{"formula": "M-YTaO4", "sg": "C2/c", "case": "+3% uniaxial strain along [100]", "xc": "HSE06", "remark": "without LO-TO splitting", "top zone-centre optical mode [cm^-1]": 821, "measured": "unstrained YTaO4 (C2/c): highest zone-centre phonon = 825 cm⁻¹ (powder, Raman at room temperature)"}
{"formula": "MgInGaTe2S2", "sg": "P1", "xc": "r2SCAN", "remark": "without LO-TO splitting", "top zone-centre optical mode [cm^-1]": 338}
{"formula": "TiGe2", "sg": "P6222", "xc": "SevenNet-0 (machine-learned potential)", "remark": "without LO-TO splitting", "top zone-centre optical mode [cm^-1]": 238}
{"formula": "InAl3P2Sb2", "sg": "Cm", "case": "-1% biaxial strain in the (001) plane", "xc": "PBEsol", "remark": "without LO-TO splitting", "top zone-centre optical mode [cm^-1]": 433}
{"formula": "Zn2SiO4 phase III", "case": "+1% biaxial strain in the (010) plane", "xc": "PBEsol", "remark": "without LO-TO splitting", "top zone-centre optical mode [cm^-1]": 995}
{"formula": "MgZnO2", "sg": "P4/mmm", "xc": "PBEsol", "remark": "without LO-TO splitting", "top zone-centre optical mode [cm^-1]": 497}
{"formula": "V3Ga", "sg": "Pm-3n", "case": "on the lattice of Nb3Ga", "xc": "PBEsol", "remark": "without LO-TO splitting", "top zone-centre optical mode [cm^-1]": 164}
{"formula": "Y3ScO", "sg": "Pm-3m", "xc": "MACE-MPA-0 (machine-learned potential)", "remark": "without LO-TO splitting", "top zone-centre optical mode [cm^-1]": 299}
{"formula": "MgCd2Zn2S5", "sg": "R3m", "xc": "PET-MAD-S 1.6 (machine-learned potential)", "remark": "without LO-TO splitting", "top zone-centre optical mode [cm^-1]": 396}
{"formula": "chalcopyrite CuInS2", "sg": "I-42d", "xc": "HSE06", "remark": "without LO-TO splitting", "top zone-centre optical mode [cm^-1]": 327, "measured": "highest zone-centre phonon = 328 cm⁻¹ (infrared spectroscopy)"}
{"formula": "ZnCd3Te4", "sg": "R3m", "xc": "rev-vdW-DF2", "remark": "without LO-TO splitting", "top zone-centre optical mode [cm^-1]": 191}
{"formula": "LiAgGa2S4", "sg": "I-42m", "case": "-1.2% biaxial strain in the (001) plane", "xc": "HISS", "remark": "without LO-TO splitting", "top zone-centre optical mode [cm^-1]": 395}